First-principles data

Measurements on unstrained ScNaF4 (P31) find a volume of 12.50 Å³/atom (293 K, diffraction). According to GGA-PBEsol, ScNaF4 (scandium sodium fluoride) (No. 166) (+1.6% strain applied along the [0001] axis) has a volume of 12 Å³/atom.
According to PET-OMat-S+D3(BJ) (machine-learned potential), ordered InSe0.5S0.5 (No. 187) has a volume of 28 Å³/atom.